When Pd2In3 (space group P-3m1) is calculated with r2SCAN meta-GGA, the formation energy is -0.6 eV per atom. In the lab, it shows a formation enthalpy of -285 kJ/mol (at 300 K, by direct drop calorimetry).

When PdNi6Cu3Sn2 (space group P-3m1) is calculated with SevenNet-0 (machine-learned potential), the formation energy is -0.1 eV per atom.

We ran DFT (PBEsol) on VSi (space group P2_13) and found that its formation energy is -0.5 eV per atom.

When Hf4Fe3Zn (space group P4/mmm) is calculated with mBEEF (remark: doubtful: it includes the strain energy of another functional's geometry), the formation energy is -0.3 eV per atom.

When PbHgSe2 (space group Pmc2_1) is calculated with AM05 (remark: doubtful: it includes the strain energy of another functional's geometry), the formation energy is -0.3 eV per atom.

We ran DFT (PBEsol) on Al7GaP2As6 (space group Pmm2) and found that its formation energy is -0.5 eV per atom.

We ran vdW-DF-cx on Ti6RuTeSe (space group P-6) (remark: doubtful: it includes the strain energy of another functional's geometry) and found that its formation energy is -0.6 eV per atom.

We ran MS1 on Y2MnNi4As3 (space group P-4m2) (remark: doubtful: it includes the strain energy of another functional's geometry) and found that its formation energy is -0.8 eV per atom.

We ran r2SCAN meta-GGA on In2Ga2Al3Sb7 (space group R3m) and found that its formation energy is -0.2 eV per atom.

When AgZrPd2 (space group P6_3/mmc) is calculated with HSE06 hybrid DFT, the formation energy is -0.5 eV per atom.

When LiVPtHg (space group F-43m) is calculated with r²SCAN+rVV10, the formation energy is -0.2 eV per atom.

We ran DFT-LDA on IrTl2BiO8 (space group Cmmm) (remark: doubtful: it includes the strain energy of another functional's geometry) and found that its formation energy is -1.0 eV per atom.

We ran HSE06 hybrid DFT on PbHfS3 (space group Pm-3m) and found that its formation energy is -1.0 eV per atom.

When Y4GeAsSe2 (space group P2/m) is calculated with DFT (PBEsol), the formation energy is -1.6 eV per atom.

When Ru3PtAl4 (space group R-3m) is calculated with vdW-DF-cx (remark: doubtful: it includes the strain energy of another functional's geometry), the formation energy is -0.8 eV per atom.

We ran DFT-LDA on V5Ta3 (space group P4/mmm) (remark: doubtful: it includes the strain energy of another functional's geometry) and found that its formation energy is 0.1 eV per atom.

When MgZrPd2 (space group I-4m2) is calculated with DFT (PBEsol), the formation energy is -0.6 eV per atom.

When LiNi2As2 (space group I4/mmm) is calculated with AM05, the formation energy is -0.4 eV per atom.

We ran SCAN+rVV10 on Sc2Ni3Cu3 (space group R32) (remark: doubtful: it includes the strain energy of another functional's geometry) and found that its formation energy is -0.3 eV per atom.

When Ti4MnPd3 (space group P4/mmm) is calculated with r²SCAN+rVV10 (remark: doubtful: it includes the strain energy of another functional's geometry), the formation energy is -0.5 eV per atom.

We ran rSCAN on scandium monoantimonide (ScSb) (space group Pm-3m) and found that its formation energy is -0.7 eV per atom. As measured, ScSb (Fm-3m) has a formation enthalpy of -224 kJ/mol (298 K, direct synthesis calorimetry).

When Ni3Ag (space group Pm-3m) is calculated with PET-OMat-S (machine-learned potential), the formation energy is 0.2 eV per atom.

When PtSiS (space group Pca2_1) is calculated with r2SCAN meta-GGA, the formation energy is -0.8 eV per atom.

When MgPt5Pd2 (space group I4/mmm) is calculated with r²SCAN+SOC (remark: doubtful: it includes the strain energy of another functional's geometry), the formation energy is -0.3 eV per atom.

We ran DFT-LDA on B2 NiGa (space group Pm-3m) and found that its formation energy is -0.4 eV per atom. As measured, NiGa (Pm-3m) has a formation enthalpy of -89.7 kJ/mol (give or take 0.02, by high-temperature direct synthesis calorimetry).

When ZrPt2In (space group P4_2/mmc) is calculated with HSE06 hybrid DFT, the formation energy is -0.9 eV per atom.

We ran OFR2 on LaLuCu2Ni2 (space group P-3m1) (remark: doubtful: it includes the strain energy of another functional's geometry) and found that its formation energy is -0.3 eV per atom.

When Ba2SbGeAs (space group P2_1/m) is calculated with HSE06 hybrid DFT (remark: doubtful: it includes the strain energy of another functional's geometry), the formation energy is -0.9 eV per atom.

We ran revTPSS on MgHg2Be2S5 (space group I-4m2) (remark: doubtful: it includes the strain energy of another functional's geometry) and found that its formation energy is -0.7 eV per atom.

We ran HSE06 hybrid DFT on Na4ZnP2 (space group R-3m) (remark: doubtful: it includes the strain energy of another functional's geometry) and found that its formation energy is -0.4 eV per atom.

We ran HSE06 hybrid DFT on Pb5GeSe3S3 (space group P4/mmm) and found that its formation energy is -0.5 eV per atom.

When ZnGe2O5 (space group C2/c) is calculated with HSE06 hybrid DFT (remark: doubtful: it includes the strain energy of another functional's geometry), the formation energy is -1.7 eV per atom.